DFT results

compound; symmetry; system; method; remark; result; lab value
C2H6Hg2O6S2; C2/c; at 4.5 GPa; r2SCAN+D3(BJ); -; "lattice constant a 14.15 Å; lattice constant b 7.848 Å; lattice constant c 8.536 Å; density 5.107 g/cm³; mean distance to the nearest neighbour 1.385 Å; shortest distance from Hg to its first shell of neighbours 2.270 Å"; -
A-type Y2O3; -; -3.6% axial strain along [1-100] at fixed cross-section; PBEsol0; -; calculated smallest direct gap 6.861 eV; unstrained Y2O3 (Ia-3): band gap 5.6 eV (approximate)
Ge2SSe; -; freestanding sheet; WC; -; ionization energy 4.4 eV; -
HfTaIr6; Fm-3m; -; r2SCAN; -; "lattice constant a 7.844 Å; density 20.82 g/cm³; mean distance to the nearest neighbour 2.773 Å"; -
LaF2I; R-3m; biaxially strained by +3% in the (0001) plane; DD-r2SCANH; -; calculated band gap 6.0 eV; -
Ru2PdNiSiGe3; P1; P1 chemical order, 50% hetero-pairs; PET-OMat-S (machine-learned potential); -; formation energy -0.3 eV/atom; -
Cr5Al2CN2; R-3m; ferromagnetic; PBEsol; -; volume 10 Å³/atom; -
ZrSnPt2Se8; P1; -; GW (G0W0 from r2SCAN); -; calculated band gap 1.2 eV; -
HfGeSi2O8; P3; -; r2SCAN; doubtful; hole mass (harmonic mean over directions) 2.397 m_e; -
CoO2; R-3m; -; r2SCAN+rVV10; -; "density of states within about 0.2 eV of the Fermi level 0.664 states/eV per atom; mean Fermi velocity 1.766 10⁵ m/s; spin polarisation near the Fermi level -97.82 %; largest spin moment on one atom 0.713 μB"; -
AgBC4PN3; R3m; -1.2% uniaxial strain along [11-20]; r2SCAN; doubtful; mean electron effective mass 3.06 m_e; -
InGa4P2As3; Imm2; -; PBEsol; -; volume 23 Å³/atom; -
Sn4SSe6Te; P3m1; +4.5% uniaxial strain along [11-20]; r2SCAN+D3(BJ); -; volume 27 Å³/atom; -
NbAs; I4_1md; -; PBEsol+DMFT; -; calculated band gap 0.0 eV; band gap 0 eV (metallic, no gap)
epsilon-Ni3N; -; biaxially strained by +3% in the (10-10) plane; HISS; -; "density of states within about 0.2 eV of the Fermi level 0.350 states/eV per atom; energy relative to the unstrained cell 16.58 meV/atom; mean in-plane stress, positive in tension 8.770 GPa"; -
ZrIr2Co; P4/mmm; -; r2SCAN; -; formation energy -0.5 eV/atom; -
CaTlInPbCl6; R3; -; PET-OMat-S (machine-learned potential); -; "shear modulus (Hill average) 6.92 GPa; Young's modulus (Hill average) 18.75 GPa; elastic constant C11 33.45 GPa; elastic constant C12 21.52 GPa; elastic constant C13 16.00 GPa; elastic constant C33 24.62 GPa"; -
PtCo2CuRuAl5; Cm; +3% axial strain along [010] at fixed cross-section; SevenNet-l3i5 (machine-learned potential); -; "energy relative to the unstrained cell 8.685 meV/atom; uniaxial stress, positive in tension 6.374 GPa"; -
Ga2BN3; Imm2; pressure: 7.5 GPa; HSE06; -; calculated band gap 4.3 eV; -
RhPdIn2; Fm-3m; -; LDA; -; volume 16 Å³/atom; -
TaRh6Au2; Immm; -; SOGGA; -; density of states within about 0.2 eV of the Fermi level 1.083 states/eV per atom; -
SrSi2-type BaSi2; -; (001) biaxial strain, ε∥ = +1.5%, ε⊥ = 0; SevenNet-0 (machine-learned potential); -; lowest optical phonon at the zone centre (negative if imaginary) 33.27 cm⁻¹; -
Cr2Fe3Co2; Cm; -; MACE-MPA-0 (machine-learned potential); doubtful: it relaxed to a cell whose proportions differ from the given one's by over 8%; volume 11 Å³/atom; -
LiHfRhGe; F-43m; -; PBEsol; doubtful; hole mass (harmonic mean over directions) 0.874 m_e; -